First-principles data

Compound & Space group & Case & Functional & Remark & Result & experiment \\
\hline
B-tantalum pentoxide & C2/c & Bi_Ta defect, 1 out of 8 & revPBE0 & - & calculated largest energy gap near the Fermi level 4.059 eV; calculated ε(lowest unoccupied) − ε(highest occupied) 4.059 eV & undoped Ta2O5 (Amm2): band gap 4.0 eV (powder, diffuse reflectance) \\
monocalcium aluminate (CaAl2O4) & P21/m & Cr_Al defect (site 2 of 2), 1 out of 8 & DSH & - & calculated largest energy gap near the Fermi level 8.748 eV; calculated ε(lowest unoccupied) − ε(highest occupied) 8.748 eV; total spin moment per cell 3 Bohr magnetons; maximum spin magnetic moment on a single atom 2.909 Bohr magnetons & - \\
ilmenite-type nickel titanate & - & Bi_Ti defect, 1 out of 8 & PBEsol & not the ground state & calculated largest energy gap near the Fermi level 0.295 eV; calculated ε(lowest unoccupied) − ε(highest occupied) 0.000 eV & - \\
calcium manganese fluoride (CaMnF6) & R-3 & - & DD-RSH-CAM & - & calculated largest energy gap near the Fermi level 9.750 eV; calculated ε(lowest unoccupied) − ε(highest occupied) 9.750 eV; maximum spin magnetic moment on a single atom 2.833 Bohr magnetons & - \\
lead palladium chloride (Pb2PdCl6) & P21/c & - & evGW0@r²SCAN & - & calculated largest energy gap near the Fermi level 3.706 eV; calculated ε(lowest unoccupied) − ε(highest occupied) 3.706 eV & - \\
rhombohedral LaAlO3 & R-3c & Nb substituting for Al, 1 in 8 & r2SCAN & doubtful: the run may have ended in a false, metastable or unconverged electronic or spin state & calculated largest energy gap near the Fermi level 3.295 eV; calculated ε(lowest unoccupied) − ε(highest occupied) 0.000 eV & undoped LaAlO3 (perovskite, R-3c): band gap 5.6 eV \\
CaCdHP & P63mc & Sc_Ca defect, 1 out of 8 & HSE06 & - & calculated largest energy gap near the Fermi level 1.559 eV; calculated ε(lowest unoccupied) − ε(highest occupied) 0.000 eV & - \\
Mg2SiTe4 & I-42m & Sb_Te defect, 1 out of 20 & HSE03 & - & calculated largest energy gap near the Fermi level 1.209 eV; calculated ε(lowest unoccupied) − ε(highest occupied) 1.209 eV; total spin moment per cell 1 Bohr magnetons; maximum spin magnetic moment on a single atom 0.503 Bohr magnetons & - \\
AgAlSe2O8 & C2/m & Ta substituting for Se, 1 in 8 & DSH & doubtful & calculated largest energy gap near the Fermi level 3.153 eV & - \\
magnesium scandium molybdenum oxide (MgSc2MoO6) & R3 & Sc_i^× defect, supercell of 40 atoms & HSE06 & - & calculated largest energy gap near the Fermi level 1.707 eV; calculated ε(lowest unoccupied) − ε(highest occupied) 0.585 eV; total spin moment per cell 9 Bohr magnetons; maximum spin magnetic moment on a single atom 1.821 Bohr magnetons & - \\
Na2PdS2 & Cmc21 & O substituting for S (5-fold site), 1 in 20 & HLE17 & - & calculated largest energy gap near the Fermi level 1.293 eV; calculated ε(lowest unoccupied) − ε(highest occupied) 1.293 eV & - \\
cubic perovskite strontium metasilicate & - & Ir_Si defect, doped with 12.5% iridium & HSE06 & doubtful: the cells may be in different spin or electronic states, so their differences needn't come from the stated change & calculated largest energy gap near the Fermi level 2.548 eV; calculated ε(lowest unoccupied) − ε(highest occupied) 1.234 eV; maximum spin magnetic moment on a single atom 0.618 Bohr magnetons & - \\